Computed values

Q: What does HISS give for orthorhombic BaZn2BiAs (Pnma, #62)?
A: The calculated Eg (HISS) is 0.38 eV and the calculated HISS minimum direct gap minus fundamental gap is 0.00 eV.

Measurements on As2SeS2 (amorphous) find an optical gap of 1.79 eV (298 K, photon energy where absorption coefficient is about 8 cm-1, optical transmission).
Q: What does HISS give for orthorhombic As2SeS2 (Cmc21, #36)?
A: The calculated Eg (HISS) is 2.40 eV and the calculated HISS minimum direct gap minus fundamental gap is 0.37 eV.

Q: What does HISS give for trigonal Rb2BaHfSi2O8 (P-3m1, #164)?
A: The calculated Eg (HISS) is 6.74 eV and the calculated HISS minimum direct gap minus fundamental gap is 0.18 eV.

Experimentally, Ca2Sn (Pnma) has a band gap of 0.9 eV (PbCl2 type).
Task: estimate the HISS result for Ca2Sn (Pnma).
Answer: calculated Eg (HISS) 0.50 eV and calculated HISS minimum direct gap minus fundamental gap 0.00 eV

Experimentally, UO3 (Pm-3m) has a band gap of 2.17 eV (experimental value quoted from Idriss).
Q: What does HISS give for delta-UO3?
A: The calculated Eg (HISS) is 4.01 eV and the calculated HISS minimum direct gap minus fundamental gap is 0.35 eV.

Q: What does HISS give for triclinic Tl4TeO5 (P-1, #2)?
A: The calculated Eg (HISS) is 2.08 eV and the calculated HISS minimum direct gap minus fundamental gap is 0.00 eV.

As measured, CsGeI3 (R3m) has a band gap of 1.6 eV.
Task: estimate the HISS result for rhombohedral CsGeI3.
Answer: calculated Eg (HISS) 1.26 eV and calculated HISS minimum direct gap minus fundamental gap 0.00 eV

Q: What does HISS give for orthorhombic LuAlSe3 (Pnma, #62)?
A: The calculated Eg (HISS) is 3.39 eV and the calculated HISS minimum direct gap minus fundamental gap is 0.00 eV.

When MgSiO3 (enstatite, Pbca) is measured, the band gap is 8.8 eV (300 K, normal-incidence specular reflectance).
Q: What does HISS give for bridgmanite (MgSiO3) (Pnma)?
A: The calculated Eg (HISS) is 9.34 eV and the calculated HISS minimum direct gap minus fundamental gap is 0.07 eV.

Task: estimate the HISS result for monoclinic BaBiTeS2 (Pm, #6).
Answer: calculated Eg (HISS) 0.69 eV and calculated HISS minimum direct gap minus fundamental gap 0.17 eV